Formula; Space group; Method; Remark; Result; measured
MgZnSeTe; R3m; PBEsol+D3(BJ); -; reciprocal of the direction-averaged inverse hole effective mass 0.254 m_e; -
cuprostibite (Cu2Sb); -; optB88-vdW; -; calculated band gap 0.00 eV; band gap = 0 eV (a metal, no gap)
HfW; Fd-3m, cubic; HISS+SOC; -; calculated band gap 0.00 eV; -
KNaMgSiS4; I222, orthorhombic; r2SCAN+D3(BJ)-ATM; -; V/N 21.5 A^3/atom; -
Cd3HgZn3Se7; R3m, rhombohedral; GGA-PBEsol; doubtful: the gap is so narrow that the bands may be crossed or inverted; calculated min. direct gap 0.104 eV; -
Co2FeAl; P4/mmm; PET-OMat-S (machine-learned potential); -; lowest zone-centre optic mode frequency (negative when imaginary) 157.3 1/cm; -
SrCdSi; I-4m2, tetragonal; GGA-PBEsol; -; "ρ_0λ within the basal plane 18.19 10⁻¹⁶ Ω m²; ρ_0 × λ (∥ c) 38.98 10⁻¹⁶ Ω m²; Poisson's ratio (Voigt–Reuss–Hill average) 0.268; polycrystalline longitudinal sound velocity 4.201 km s⁻¹; transverse wave speed c_T in a polycrystalline solid 2.365 km s⁻¹; θ_D from the mean sound velocity 265.2 K"; -
Hf2Zr4BC3; C2, monoclinic; GGA-PBEsol; doubtful: it relaxed to a cell whose proportions differ from the given one's by over 8%; "DOS near E_F (about ±0.4 eV) 0.463 states/eV per atom; Voigt–Reuss–Hill shear modulus 108.5 GPa; Hill Young's modulus E_H 267.1 GPa; highest zone-center phonon frequency of the computed cell 609.8 1/cm; excess enthalpy over a mechanical mixture of Immm HfZr2C2 and Immm HfZr2B2 -1.606 meV/atom; Poisson's ratio (Voigt–Reuss–Hill average) 0.231"; -
Sc3SeO2; Immm, orthorhombic; GGA-PBEsol; -; calculated band gap 0.00 eV; -
Hg3STeSe; Cc; PET-MAD-S 1.6 (machine-learned potential); -; bulk modulus 46 GPa; -
NbCr3C4; Pm-3m, cubic; SevenNet-0 (machine-learned potential); -; V/N 9.4 A^3/atom; -
Li2MgHgBi2; P-4m2, tetragonal; PET-OMAD-S (machine-learned potential); without LO-TO splitting; highest Γ-point phonon frequency 280 1/cm; -